DFT results

At the MS-B86bl level, Al3Pt2 (P6_3/mmc, no. 194) (at 6 GPa) shows a cell volume per atom of 16.4 Å³/atom. At the PBEsol+DMFT level, Ni2Co4TaTi (Pmm2, no. 25) shows a largest lasting magnetic moment of any d shell in the paramagnetic regime of 0.345 Bohr magnetons, a highest instantaneous on-site magnetic moment of the d electrons of 1.605 Bohr magnetons and a quasiparticle mass renormalisation of 1.536. At the r²SCAN+D3(BJ) level, C20H16Br2 (P-1, no. 2) (-0.75% biaxial strain in the (001) plane) shows a computed minimum vertical band gap of 3.400 eV. According to PBEsol, K2GeBr6 (I4/m, no. 87) has a 50th-percentile optical transition energy of 6.580 eV. Measurements on CoUAs2 (P4/nmm) find a volume of 17.95 Å³/atom (diffraction). According to PBEsol, CoUAs2 (P4/nmm, no. 129) has a cell volume per atom of 16.9 Å³/atom. When unstrained Sn4Pt (Ccce) is measured, the volume is 23.39 Å³/atom (diffraction). According to PBEsol, Sn4Pt (Ccce, no. 68) (+1% uniaxial strain along [100]) has a cell volume per atom of 23.6 Å³/atom. According to B1WC, AuNa5As2 (R-3m, no. 166) has a computed minimum vertical band gap of 1.592 eV. According to PBEsol, Co4PdCu (P-6) has an E_f of 0.10 eV atom⁻¹.